Calculated properties

[PET-OMat-S (machine-learned potential)] Te (space group P3_121), shear strain of +4.5% between the [0001] and [1-100] directions (remark: without LO-TO splitting): highest phonon wavenumber at q = 0 (without LO–TO splitting) = 136 cm⁻¹ [experiment: unstrained Te (P3221): highest zone-centre phonon 141 cm⁻¹ (Raman at room temperature)]